Calculated properties

Crystal	Space group	System	Method	Mean atomic volume [Å³ per atom]	experiment
orthorhombic MgO4Se	Cmcm, orthorhombic	-	DFT (r2SCAN)	12.1	-
monoclinic BiIrO4	C2/c, monoclinic	-	DFT (r2SCAN)	12.3	-
cubic HHf2Rh6	Fm-3m, cubic	-	DFT (r2SCAN)	13.5	-
gamma-In2Se3	P61	-	hybrid DFT (HSE06)	30.2	volume 28.22 Å³/atom (diffraction)
orthorhombic Au8Ga	Immm, orthorhombic	-	DFT (r2SCAN)	17.4	-
rhombohedral Al2As2CaO7	R32, rhombohedral	-	DFT (r2SCAN)	14.4	-
SrHfO3	Pnma	-	DFT (r2SCAN)	13.6	-
orthorhombic Ga5ReRu6	Cmmm, orthorhombic	-	DFT (r2SCAN)	13.6	-
Rb2AgNbSe4	Fddd	-	r2SCAN+rVV10	31.6	volume 32.20 Å³/atom (diffraction)
monoclinic MoO5Ta	C2/c, monoclinic	-	r2SCAN+U+rVV10	12.0	-
orthorhombic OsScSi	Pnma, orthorhombic	-	DFT (r2SCAN)	16.1	-
monoclinic Te3Ti	P21/m, monoclinic	-	vdW-DF3-opt2	26.7	-
MgZn3O4	Pm-3m	-	DFT (r2SCAN)	9.6	-
tetragonal GaO4Zn3	I-42m, tetragonal	-	DFT (r2SCAN)	12.2	-
tetragonal Mn4OsV5	P4/mmm, tetragonal	spin polarization neglected	DFT (r2SCAN)	12.0	-
LiNbN2	Pnma	-	DFT (r2SCAN)	11.8	-